| Compound | Space group | System | Functional | Remark | Result | measured |
|---|---|---|---|---|---|---|
| Li13Sn5 | P-3m1 | -1.6% uniaxial strain along [1-100] | GGA-PBEsol | - | electronic DOS in a window of about ±0.4 eV centered on the Fermi energy 0.185 states/eV per atom; elastic strain energy 0.990 meV per atom; uniaxial stress σ (positive in tension) -1.080 GPa | - |
| TiCo6Ge6 | P6/mmm | -2% biaxial strain in the (11-20) plane | TPSS | - | electronic DOS in a window of about ±0.4 eV centered on the Fermi energy 0.686 states/eV per atom | - |
| MnFe2Ni9 | P4/mmm | +0.5% biaxial strain in the (001) plane | GGA-PBEsol | - | electronic DOS in a window of about ±0.4 eV centered on the Fermi energy 0.851 states/eV per atom; DOS spin polarization near E_F -34.54 %; maximum local spin moment 3.226 μB; elastic strain energy 0.442 meV per atom; average in-plane stress (tensile positive) 1.320 GPa | - |
| HfTa5C6 | C2/m | +1.5% shear strain between [010] and [001] | rev-vdW-DF2 | - | electronic DOS in a window of about ±0.4 eV centered on the Fermi energy 0.298 states/eV per atom | - |
| V4SSe7 | P3m1 | on the lattice of Nb4SSe7 | DFT-LDA | - | electronic DOS in a window of about ±0.4 eV centered on the Fermi energy 0.662 states/eV per atom; DOS spin polarization near E_F -15.21 %; maximum local spin moment 0.685 μB | - |
| Hf2VC3 | C2/m | - | LDA (VWN) | - | electronic DOS in a window of about ±0.4 eV centered on the Fermi energy 0.346 states/eV per atom | - |
| NiAg3In8 | C2 | - | GGA-PBE | doubtful | electronic DOS in a window of about ±0.4 eV centered on the Fermi energy 0.373 states/eV per atom | - |
| MgZn4O8 | F-43m | - | revPBE | doubtful | electronic DOS in a window of about ±0.4 eV centered on the Fermi energy 1.246 states/eV per atom | - |
| HfWO4 | Pc | +1.6% biaxial strain in the (010) plane | GGA-PBEsol | - | electronic DOS in a window of about ±0.4 eV centered on the Fermi energy 0.383 states/eV per atom | - |
| NiCr2O4 (nickel chromite) | Fd-3m | +4.5% biaxial strain in the (001) plane, other dimensions held | r²SCAN | - | electronic DOS in a window of about ±0.4 eV centered on the Fermi energy 0.370 states/eV per atom; DOS spin polarization near E_F 100 %; maximum local spin moment 2.887 μB; elastic strain energy 37.87 meV per atom; average in-plane stress (tensile positive) 15.54 GPa | unstrained NiCr2O4 (Fddd): ordered moment = 1.83 μB (for Ni, 2 K, neutron powder diffraction) |
| Co3Ag3Sn2 | R3m | spins alternating (10-10) planes | WC | - | electronic DOS in a window of about ±0.4 eV centered on the Fermi energy 1.021 states/eV per atom; maximum local spin moment 1.526 μB | - |
| TaMoO4 | P21/c | - | LAK | - | electronic DOS in a window of about ±0.4 eV centered on the Fermi energy 0.411 states/eV per atom | - |